{"formula": "PrH2 (praseodymium dihydride)", "sg": "Fm-3m", "experiment": "volume = 13.99 Å³/atom (diffraction)", "xc": "LDA", "volume per atom [Å³ per atom]": 13.6}